First-principles data

## TaVS<sub>5</sub> (space group I4mm, #107)
GGA-PBEsol results
ΔE<sub>f</sub>: -0.42 eV/atom

## LiPd<sub>2</sub>As (space group Fm-3m, #225)
GGA-PBE results
D(E) averaged from about 0.2 eV below to about 0.2 eV above E<sub>F</sub>: 0.521 states/eV per atom
average Fermi velocity: 5.245 10⁵ m/s

## Fe<sub>6</sub>CoPt (space group P4/mmm, #123), -0.8% biaxial strain in the (100) plane
GGA-PBEsol results
D(E) averaged from about 0.2 eV below to about 0.2 eV above E<sub>F</sub>: 0.644 states/eV per atom
spin polarisation near the Fermi level: -36.70 %
largest single-site spin moment (m<sub>max</sub>): 2.684 μB
energy relative to the unstrained structure: 2.038 meV/atom
average in-plane normal stress (+ tensile, − compressive): -3.306 GPa

## ordered MoS<sub>0.25</sub>Se<sub>1.25</sub>Te<sub>0.5</sub> (space group P3m1, #156), P3m1 order with 12% unlike pairs
SevenNet-0 (machine-learned potential) results
remark: doubtful: it includes the strain energy of another functional's geometry
ΔE<sub>f</sub>: -0.60 eV/atom

## TaFe2 (space group Fd-3m)
r²SCAN results
theoretical band gap: 0.00 eV
experiment: TaFe2 (P63/mmc): band gap 0 eV (metallic, no gap)

## SnPbSi<sub>4</sub>Ge<sub>6</sub> (space group Pm, #6), -3% biaxial strain in the (010) plane
r²SCAN results
unit cell dimension a: 5.605 Å
lattice parameter b: 4.142 Å
c: 11.82 Å
calculated density: 5.286 g/cm3
average nearest-neighbor distance ⟨d<sub>NN</sub>⟩: 2.382 Å
shortest Ge–X distance (X in the first shell): 2.352 Å

## WNb<sub>6</sub> (space group Fmmm, #69), -2.4% uniaxial strain along [100]
GGA-PBEsol results
distance from tungsten to the furthest atom in its first coordination sphere: 2.793 Å
avg. transverse strain ε<sub>T</sub>: 0.902 %

## Y<sub>3</sub>TiO<sub>6</sub> (space group P-62m, #189), +1% biaxial strain in the (0001) plane
HSE03 results
largest single-site spin moment (m<sub>max</sub>): 0.718 μB

## 1T-SnSSe
MACE-MPA-0+D3(BJ) (machine-learned potential) results
remark: without LO-TO splitting
highest-frequency Γ mode without LO–TO splitting: 305 cm⁻¹

## YAl<sub>4</sub>N<sub>5</sub> (space group C2/m, #12)
r²SCAN results
ΔE<sub>f</sub>: -1.37 eV/atom

## Y<sub>3</sub>TlP<sub>4</sub> (space group Pm-3m, #221)
GGA-PBEsol results
remark: without LO-TO splitting
highest-frequency Γ mode without LO–TO splitting: 281 cm⁻¹

## NbMoSe4, sheet, -0.8% biaxial strain in its plane
GGA-PBE results
work function Φ: 5.44 eV

## Ta3W2Ru5 (space group P4/mmm)
LDA results
atomic volume: 14.9 Å³ per atom

## CdZnNb2S7 (space group C2), +1.5% biaxial strain in the (001) plane
GGA-PBEsol results
hole effective mass (harmonic mean over directions): 0.504 m₀
energy relative to the unstrained structure: 1.230 meV/atom
average in-plane normal stress (+ tensile, − compressive): 0.697 GPa

## 4H-Ge
GGA-PBEsol results
VRH shear modulus G: 45.33 GPa
modulus of elasticity (Hill average): 110.3 GPa
C<sub>11</sub>: 129.3 GPa
C<sub>12</sub>: 35.41 GPa
C<sub>13</sub>: 28.37 GPa
C<sub>33</sub>: 142.2 GPa
experiment: Ge (Fd-3m): shear modulus 54.5 GPa (isotropic aggregate from single-crystal elastic data); Ge (cubic, Fd-3m): Young's modulus 130.3 GPa (298 K)

## HfGeSiO<sub>6</sub> (space group P2, #3)
HSE06@PBE results
theoretical band gap: 6.29 eV